Calculated properties

When TaSi3C2Ge2 (space group P3m1, No. 156) is calculated with WC, the density of states within about 0.2 eV of the Fermi level is 0.358 states/eV per atom.

We ran r²SCAN+rVV10 on bismuth antimonide (BiSb) (space group Fm-3m, No. 225) (remark: doubtful) and found that its density of states within about 0.2 eV of the Fermi level is 0.167 states/eV per atom and its mean Fermi velocity is 6.890 10⁵ m/s.

When MgNi2Zn intermetallic (space group Fm-3m, No. 225) is calculated with r²SCAN, the density of states within about 0.2 eV of the Fermi level is 0.569 states/eV per atom and the mean Fermi velocity is 4.496 10⁵ m/s.

We ran GGA-PBEsol on Ga4N2PAs (space group Pm) (+2.4% biaxial strain in the (010) plane, other dimensions held) and found that its density of states within about 0.2 eV of the Fermi level is 0.121 states/eV per atom, its energy relative to the unstrained cell is 13.73 meV/atom and its mean in-plane stress, positive in tension is 5.388 GPa.

When Sr2CoTeO6 (space group I4/m, No. 87) is calculated with GGA-PBE, the density of states within about 0.2 eV of the Fermi level is 0.526 states/eV per atom, the spin polarisation near the Fermi level is -99.38 % and the largest spin moment on one atom is 2.662 μB. Measurements on Sr2CoTeO6 (P21/c) find an ordered moment of 2.25 μB (for Co, 4 K, neutron powder diffraction).

We ran optB88-vdW on CdFeOS (space group R3m, No. 160) (remark: doubtful: the average over energy may be far from the value at the Fermi level itself, and can even change the other way) and found that its density of states within about 0.2 eV of the Fermi level is 0.697 states/eV per atom.

We ran r²SCAN on ruthenium silicide (RuSi2) (space group Fm-3m, No. 225) and found that its density of states within about 0.2 eV of the Fermi level is 0.701 states/eV per atom and its mean Fermi velocity is 5.959 10⁵ m/s.

We ran LDA on magnesium cadmium copper oxide (MgCdCu2O4) (space group P4mm, No. 99) and found that its density of states within about 0.2 eV of the Fermi level is 0.282 states/eV per atom.

When Fe3PtPd4 (space group P4/mmm) is calculated with LDA, the density of states within about 0.2 eV of the Fermi level is 0.907 states/eV per atom, the spin polarisation near the Fermi level is -51.60 % and the largest spin moment on one atom is 2.957 μB.

We ran GGA-PBEsol on EuZnSn intermetallic (space group Immm, No. 71) and found that its density of states within about 0.2 eV of the Fermi level is 1.422 states/eV per atom, its spin polarisation near the Fermi level is 79.31 % and its largest spin moment on one atom is 6.560 μB.

We ran RPBE on IrCuAl intermetallic (space group F-43m, No. 216) and found that its density of states within about 0.2 eV of the Fermi level is 0.475 states/eV per atom and its mean Fermi velocity is 4.762 10⁵ m/s.

We ran GGA-PBE on PtCu3 intermetallic (space group C2/m, No. 12) (under +6.75% shear between [100] and [010]) and found that its density of states within about 0.2 eV of the Fermi level is 0.360 states/eV per atom and its mean Fermi velocity is 6.699 10⁵ m/s.

When Hg2SSe (space group R-3m, No. 166) is calculated with revPBE, the density of states within about 0.2 eV of the Fermi level is 0.487 states/eV per atom and the mean Fermi velocity is 4.977 10⁵ m/s.

When tantalum tungsten nitride (TaWN2) (space group Pmm2, No. 25) ((100) plane strained biaxially by +3%) is calculated with LDA, the density of states within about 0.2 eV of the Fermi level is 0.422 states/eV per atom and the mean Fermi velocity is 4.667 10⁵ m/s.

When hafnium zirconium tin telluride (HfZrSnTe6) (space group P3m1, No. 156) is calculated with LDA, the density of states within about 0.2 eV of the Fermi level is 0.370 states/eV per atom.

When tantalum niobium nitride (TaNbN2) (space group P3m1, No. 156) is calculated with GGA-PBEsol, the density of states within about 0.2 eV of the Fermi level is 0.255 states/eV per atom and the mean Fermi velocity is 3.272 10⁵ m/s.

We ran GGA-PBE on In2SbAlN4 (space group I-4, No. 82) (with the lattice vectors of In2GaAlN4) and found that its density of states within about 0.2 eV of the Fermi level is 0.163 states/eV per atom.

When ReSTe (space group P-6m2) is calculated with GGA-PBEsol, the density of states within about 0.2 eV of the Fermi level is 0.845 states/eV per atom and the largest spin moment on one atom is 0.000 μB.

When ScInP2 (space group P4/mmm) is calculated with r²SCAN, the density of states within about 0.2 eV of the Fermi level is 0.287 states/eV per atom and the mean Fermi velocity is 5.539 10⁵ m/s.

We ran GGA-PBEsol on YVCoAu intermetallic (space group Amm2, No. 38) and found that its density of states within about 0.2 eV of the Fermi level is 0.701 states/eV per atom and its mean Fermi velocity is 2.314 10⁵ m/s.

When Ti4CN3 (space group C2/m, No. 12) (+2.25% (001) biaxial strain, out-of-plane dimension fixed) is calculated with GGA-PBEsol, the density of states within about 0.2 eV of the Fermi level is 0.377 states/eV per atom, the energy relative to the unstrained cell is 19.89 meV/atom and the mean in-plane stress, positive in tension is 14.41 GPa.

When tantalum titanium nitride (Ta5TiN3) (space group Cm, No. 8) is calculated with SCAN, the density of states within about 0.2 eV of the Fermi level is 0.295 states/eV per atom.

We ran r²SCAN+rVV10 on ZrVMn (space group Imma) (on the lattice of ZrNbMn) (remark: doubtful) and found that its density of states within about 0.2 eV of the Fermi level is 0.663 states/eV per atom, its spin polarisation near the Fermi level is 23.60 % and its largest spin moment on one atom is 3.025 μB.

When Mn (space group Im-3m, No. 229) is calculated with WC (remark: not the ground state), the density of states within about 0.2 eV of the Fermi level is 2.076 states/eV per atom, the mean Fermi velocity is 2.683 10⁵ m/s, the spin polarisation near the Fermi level is 45.68 % and the largest spin moment on one atom is 0.740 μB. Experiment gives Mn (I-43m) an ordered moment of 0.6 μB (for Mn).

When hafnium titanium silicide (HfTiSi2) (space group P21/m, No. 11) is calculated with GGA-PBEsol, the density of states within about 0.2 eV of the Fermi level is 0.269 states/eV per atom.

We ran WC on iridium silicide (IrSi) (space group Pm-3m, No. 221) and found that its density of states within about 0.2 eV of the Fermi level is 1.134 states/eV per atom and its mean Fermi velocity is 3.454 10⁵ m/s.

When α-Sn (space group Fd-3m, No. 227) is calculated with SCAN, the density of states within about 0.2 eV of the Fermi level is 0.072 states/eV per atom.

We ran LDA on Hf2Zr2TiN5 (space group I4mm) and found that its density of states within about 0.2 eV of the Fermi level is 0.355 states/eV per atom.

We ran AM05 on face-centered cubic Ir and found that its density of states within about 0.2 eV of the Fermi level is 0.894 states/eV per atom, its mean Fermi velocity is 8.007 10⁵ m/s, its Drude plasma energy (mean over directions) is 10.75 eV and its resistivity times mean free path, ρλ (mean over directions) is 3.659 10⁻¹⁶ Ω m². When Ir (Fm-3m) is measured, the product of resistivity and mean free path is 3.8 10⁻¹⁶ Ω m² (film, 295 K, by Fuchs' model, Fuchs-Sondheimer fit of resistivity against thickness).

When strontium gallium vanadium oxide (Sr2GaVO6) (space group P4/mmm, No. 123) is calculated with r²SCAN, the density of states within about 0.2 eV of the Fermi level is 0.090 states/eV per atom.

We ran LDA on AgIn2 intermetallic (space group I4/mmm, No. 139) (pressure: 2 GPa) and found that its density of states within about 0.2 eV of the Fermi level is 0.383 states/eV per atom and its mean Fermi velocity is 12.13 10⁵ m/s.

We ran r²SCAN on NiZnSn2 (space group P-3m1) and found that its density of states within about 0.2 eV of the Fermi level is 0.376 states/eV per atom and its mean Fermi velocity is 9.102 10⁵ m/s.